Zn3SO2 (space group Cmc21), +0.5% biaxial strain in the (001) plane | PBE | atomic volume 14.7 Å³ per atom
Li4Hf2SiGeO10 (space group P-4m2) | PBEsol | D_calc 5.434 g/cm³ | avg. NN distance rNN 1.829 Å | unit-cell edge length a 6.827 Å | c 4.233 Å | first-shell ⟨d⟩ at the Hf site 1.918 Å
MoVS4, sheet, +2% uniaxial strain in its plane, at right angles to a shortest lattice vector, other dimensions held | PBEsol | avg. NN distance rNN 2.356 Å | thickness between the outermost atoms 3.030 Å | minimum first-shell distance around Mo 2.388 Å | maximum first-shell bond length around molybdenum 2.396 Å
MgCuGaAl3O8 (space group R3m) | PBEsol | ΔEf -2.51 eV atom⁻¹
Pd4Co2Si3 (space group Amm2) | r2SCAN+rVV10 (remark: doubtful) | atomic volume 13.0 Å³ per atom
Zn2SSe (space group P3m1) | PBEsol | ΔEf -0.72 eV atom⁻¹
BaCaZr2O6 (space group Cmmm) | SevenNet-l3i5 (machine-learned potential) | ΔEf -3.16 eV atom⁻¹
AlN (space group Fm-3m) | HSE06 | calculated Eg (direct) 7.155 eV [observed: AlN (F-43m): smallest direct gap = 5.93 eV (film, spectroscopic ellipsometry)]
platinum (Pt) | PBE | B0 253 GPa [observed: bulk modulus = 278 GPa (compressibility)]
AuInO2 (space group R-3m), on the lattice of AgInO2 | LDA (remark: without LO-TO splitting) | maximum zone-center phonon frequency (no LO-TO splitting) 629 cm^-1
In2SeS (space group P63mc) | PET-MAD-S 1.6+D3(BJ) (machine-learned potential) | B0 31 GPa
YScInN3 (space group P3m1) | PBE | one-third of the trace of the high-frequency dielectric tensor 9.134
SnSi5 (space group Imm2), (001) plane strained biaxially by -3% | PBEsol | maximum first-shell bond length around tin 2.561 Å | strain perpendicular to the (001) plane 2.525 %
21R-SiC (space group R3m), +1% uniaxial strain along [0001] | MEAM (force field) | atomic volume 10.4 Å³ per atom [observed: unstrained SiC (P3m1): volume = 10.34 Å³/atom (diffraction)]
Pb4S2SeTe (space group Pm) | LDA | ΔEf -0.48 eV atom⁻¹
manganese aluminum (MnAl) (space group Pm-3m) | PW91 (remark: not the ground state; doubtful) | density of electronic states g(E) within roughly 0.4 eV on either side of the Fermi level 1.644 states/eV per atom
LuTaO4 (space group Cmmm) | SevenNet-l3i5 (machine-learned potential) | modulus of rigidity (Hill average) 81.30 GPa | Young's modulus (Voigt–Reuss–Hill average) 212.8 GPa | polycrystalline Poisson's ratio ν (Hill average) 0.309 | polycrystalline P-wave velocity 5.734 km/s | transverse acoustic velocity vT in polycrystalline form 3.017 km/s | Debye temperature from elastic wave velocities 427.0 K
ZrSi2CGe2 (space group P3m1) | AM05 | density of electronic states g(E) within roughly 0.2 eV on either side of the Fermi level 0.448 states/eV per atom
CoPt2Ni (space group Cmmm), +2% biaxial strain in the (010) plane, other dimensions held | LDA | density of electronic states g(E) within roughly 0.2 eV on either side of the Fermi level 1.416 states/eV per atom | average vF 2.751 10⁵ m/s | spin polarisation of the electronic states near the Fermi level -56.34 % | max. atomic spin moment ms 1.830 μ_B
SrMg2Bi2 (space group P-3m1), lattice parameters set to CaMg2Bi2 values | PET-OMat-S (machine-learned potential) | modulus of rigidity (Hill average) 22.92 GPa | Young's modulus (Voigt–Reuss–Hill average) 58.65 GPa | elastic modulus C11 77.37 GPa | elastic modulus C12 30.64 GPa | elastic modulus C13 29.47 GPa | elastic modulus C33 66.41 GPa
cubic perovskite KMnF3 (space group Pm-3m), no spin | r²SCAN | atomic volume 12.5 Å³ per atom [observed: KMnF3 (Pm-3m): volume = 14.65 Å³/atom (293 K, diffraction)]
NaH2N (space group I-4), at 2 GPa | r²SCAN | unit-cell edge length a 5.665 Å | c 10.88 Å | D_calc 1.484 g/cm³ | avg. NN distance rNN 1.365 Å [observed: NaH2N (Fddd) at ambient pressure: density = 1.35 g/cm³]
SnGe4 (space group I-4m2) | SevenNet-l3i5 (machine-learned potential) | atomic volume 25.8 Å³ per atom
Ta2W2Mo3 (space group C2/m), (001) plane strained biaxially by -0.8% | PET-OMat-S (machine-learned potential) | strain energy 2.179 meV/atom | average in-plane stress (tensile positive) -2.687 GPa